NbRuIrCu (space group Pmmm), +1.2% biaxial strain in the (001) plane by PBEsol => V/N 14.1 Å³/atom
BaN6 (space group P21/m) by PBEsol => V/N 15.8 Å³/atom
VPd2 intermetallic (space group No. 71), biaxially strained by -1% in the (010) plane by r2SCAN => V/N 14.0 Å³/atom; vs experiment: unstrained VPd2 (Immm): volume 14.18 Å³/atom (diffraction)
COSe (space group No. 160) by HSE06+D3 => V/N 25.6 Å³/atom
Sc3Ni2Ag (space group P4/mmm) by mBEEF => V/N 17.1 Å³/atom
manganese iron nitride (MnFe3N4) (space group No. 25) by r2SCAN => V/N 9.4 Å³/atom
rock-salt TiC (space group Fm-3m) by PBEsol => V/N 9.9 Å³/atom; vs experiment: volume 10.13 Å³/atom (diffraction)
TaMoCo4Al2 intermetallic (space group No. 123), biaxially strained by +1.5% in the (001) plane by PBEsol => V/N 12.7 Å³/atom
AsGaP3Sb3 (space group No. 6) by r2SCAN (remark: doubtful: it relaxed to a cell whose proportions differ from the given one's by over 8%) => V/N 24.2 Å³/atom
S4Se2Sn2V (space group No. 164) by r²SCAN+D3(BJ) => V/N 22.2 Å³/atom
brownmillerite Al2Ca2O5, under an applied pressure of 8 GPa by SevenNet-0 (machine-learned potential) => V/N 11.0 Å³/atom
ordered In0.875Ga0.125Sb0.625As0.375 (space group No. 156) by GAM => V/N 35.0 Å³/atom